| Compound | Space group | Case | Theory | Remark | Result | expt. |
|---|---|---|---|---|---|---|
| Ga4Al4P5As3 | Pmm2 | at 4 GPa | PBEsol | - | theoretical VBM–CBM gap 1.20 eV | - |
| La₂Pt₂Ag | No. 65 | - | MACE-MPA-0 (machine-learned potential) | - | E_f -0.94 eV atom⁻¹ | - |
| PbCd₂SnSe₄ | No. 47 | - | HSE06 | doubtful: it includes the strain energy of another functional's geometry | E_f -0.51 eV atom⁻¹ | - |
| Ti₂Ru₂Co₂ZnAl | No. 115 | - | PBEsol | - | atomic volume 12.8 Å³ per atom | - |
| B₄AlP₃As₂ | No. 44 | - | PBEsol | - | atomic volume 14.0 Å³ per atom | - |
| ordered Ge₀.₅Si₃.₅C | No. 44 | - | GFN1-xTB (tight binding) | - | theoretical VBM–CBM gap 0.00 eV | - |
| C2H8MgN2O4Te2 | P21/c | at 8 GPa | rVV10 | - | theoretical VBM–CBM gap 2.07 eV | - |
| CdMoN₂ | No. 186 | uniaxial [0001] strain of -1% | HSE06 | - | theoretical VBM–CBM gap 0.00 eV | - |
| ZrNi₂As₂ | No. 139 | - | LDA | - | atomic volume 14.3 Å³ per atom | - |
| Ca₂TiSnO₆ | No. 225 | using the Pb₂TiSnO₆ cell parameters | r2SCAN | - | theoretical smallest direct gap 3.422 eV | - |
| NbIrCo₂ | No. 38 | - | SOGGA | doubtful: it includes the strain energy of another functional's geometry | E_f -0.33 eV atom⁻¹ | - |
| MoO₃ | No. 63 | uniaxial [010] strain of +1% | rev-vdW-DF2 | - | atomic volume 12.8 Å³ per atom | unstrained MoO3 (Pnma): volume = 12.69 Å³/atom (diffraction) |